Computed values

Compound, Symmetry, Case, Functional, Result, measured
pyromorphite (Pb5(PO4)3Cl), -, -, "HSE06, corrected for spin-orbit coupling", calculated Eg (direct) 4.46 eV, -
m-Li2ZrO3, -, -, r2SCAN+rVV10, atomic volume 10.0 Å3/atom, -
pyrite-type MnTe2, Pa-3, -, r2SCAN, heat of formation -0.41 eV per atom, formation enthalpy -30 kcal/mol (298 K)
cubic SiP2O7, Pa-3, -, vdW-DF2, atomic volume 11.7 Å3/atom, SiP2O7 (P21/c): volume 11.01 Å³/atom (diffraction)
cubic GdAl2, Fd-3m, -, vdW-DF2, heat of formation -0.51 eV per atom, -
YPtSb, F-43m, on the r2SCAN structure, HSE06, calculated electronic band gap 0.78 eV, band gap 0.16 eV (high-temperature resistivity)
spinel CdIn2S4, -, -, r2SCANh, heat of formation -0.84 eV per atom, -
rhombohedral NiCO3, R-3c, -, MS2, μ_spin(Ni) 1.66 μ_B, "ordered moment 1.9 μB (for Ni, at 4.5 K, by neutron diffraction, on a powder)"